Computed values

Crystal, Space group, Case, experiment, Method, Remark, Top optical phonon [cm⁻¹]
hexagonal TiSn, P63/mmc, -, -, HISS, without LO-TO splitting, 280
CaAgSeCl, R-3m, -, -, LDA, doubtful: it relaxed to a cell whose proportions differ from the given one's by over 8%; without LO-TO splitting, 256
ScZrZnCd, I4/mmm, -, -, PET-MAD-S 1.6 (machine-learned potential), without LO-TO splitting, 237
Pb6CdSTe6, R3m, +0.75% biaxial strain in the (0001) plane, -, HSE06, without LO-TO splitting, 188
rhombohedral NaLuAs2O6, R3, -, -, r²SCAN+D3(BJ)-ATM, without LO-TO splitting, 792
monoclinic Y4S2TeSeH4, C2/m, -, -, r²SCAN, without LO-TO splitting, 1177
CuAu-ordered CuInS2, P-4m2, +0.5% biaxial strain in the (001) plane, unstrained CuInS2 (I-42d): highest zone-centre phonon 328 cm⁻¹ (infrared spectroscopy), r²SCAN, without LO-TO splitting, 304
tetragonal VSiW, I4mm, -, -, r²SCAN, "doubtful: differences from other cells or methods may come from unequal k-meshes, smearings or other settings; without LO-TO splitting", 359